Computed values

At the PBE+U level, α-Fe2SiO4 shows a calculated bandgap energy of 2.51 eV.

According to r2SCAN+D4, trirutile-type Ta2NiO6 has a calculated bandgap energy of 2.78 eV.

At the HSE06 level, TiOBr [Pmmn] (on the r2SCAN+U+rVV10 structure) shows a calculated bandgap energy of 2.21 eV. As measured, it has a band gap of 1.65 eV.

According to DD-r2SCANH with spin-orbit coupling, body-centered cubic Ag3PO4 (on the r2SCAN structure) has a calculated bandgap energy of 2.73 eV.

According to PBEsol, skutterudite CoAs3 [No. 204] has a calculated bandgap energy of 0.00 eV. Measurements on it find a band gap of 0.25 eV (skutterudite, approximate).

At the rVV10 level, triclinic Rb2In2Te6O16 [No. 2] shows a calculated bandgap energy of 2.85 eV.

At the AM05 level, Th3N4 [R-3m] shows a calculated bandgap energy of 1.34 eV. Experimentally, it has a band gap of 1.7 eV.

At the HSE06, corrected for spin-orbit coupling level, orthorhombic IrS2 [No. 62] shows a calculated bandgap energy of 1.37 eV. In experiments on IrS2 (Pnma), the optical gap is 0.9 eV (orthorhombic, polycrystal, p-type).

According to HSE06+D3, ilmenite TiNiO3 (remark: D3 may have made this false) has a calculated bandgap energy of 4.38 eV.

At the r2SCANh level, K2Cd(CN)4 [Fd-3m] shows a calculated bandgap energy of 7.41 eV.

At the QSGW level, trigonal Cd2SrSb2 [No. 164] (on the r2SCAN+rVV10 structure) shows a calculated bandgap energy of 0.82 eV.

At the DD-r2SCANH with spin-orbit coupling level, monoclinic CdP4 [No. 14] (on the r2SCAN structure) shows a calculated bandgap energy of 1.02 eV. In experiments on it, the band gap is 1.0 eV (monoclinic).

According to mBJ, olivine Cd2GeO4 (on the r2SCAN structure) has a calculated bandgap energy of 3.43 eV. As measured, it has a band gap of 3.15 eV (powder, photoelectrolysis spectra).

According to r2SCAN-L, monoclinic CdNa2Ge2Se6 [No. 9] has a calculated bandgap energy of 1.69 eV.

According to PBE, rutile GeO2 [P42/mnm] has a calculated bandgap energy of 1.23 eV. Measurements on it find a band gap of 4.6 eV (rutile, single crystal, spectroscopic ellipsometry).

At the OFR2 level, Th2S3 [Pnma] shows a calculated bandgap energy of 0.00 eV.

At the CAM-B3LYP level, orthorhombic Sr4V2O21Se6 [No. 43] (on the r2SCAN structure) shows a calculated bandgap energy of 7.30 eV. Measurements on it find a band gap of 2.66 eV (powder, UV-vis diffuse reflectance).

At the vdW-DF-cx level, rock-salt KCl [No. 225] shows a calculated bandgap energy of 5.30 eV. Experimentally, KCl (Fm-3m) has a band gap of 8.5 eV (NaCl structure, approximate value).

According to r2SCANh, CuSe3Br [Pmna] has a calculated bandgap energy of 1.90 eV. Experimentally, CuSe3Br (phase not stated) has an optical gap of 2.0 eV (single crystal, 298 K, approximate value, spectral reflectance).

At the HSE06 level, hexagonal La2O2S [No. 164] shows a calculated bandgap energy of 4.09 eV.

At the r2SCANh level, cubic CoO [No. 225] shows a calculated bandgap energy of 2.62 eV.

According to r2SCAN+D4, vacancy-ordered double perovskite Rb2TeBr6 has a calculated bandgap energy of 2.09 eV. In the lab, Rb2TeBr6 (Fm-3m) shows an optical gap of 2.07 eV (powder, UV-visible absorption edge).

At the r2SCAN0 level, monoclinic Tl2Te [No. 15] shows a calculated bandgap energy of 1.73 eV.

At the HSE06 with spin-orbit coupling level, olivine-type Mg2GeSe4 (on the r2SCAN structure) shows a calculated bandgap energy of 2.32 eV. In the lab, it shows a band gap of 2.02 eV (orthorhombic, single crystal).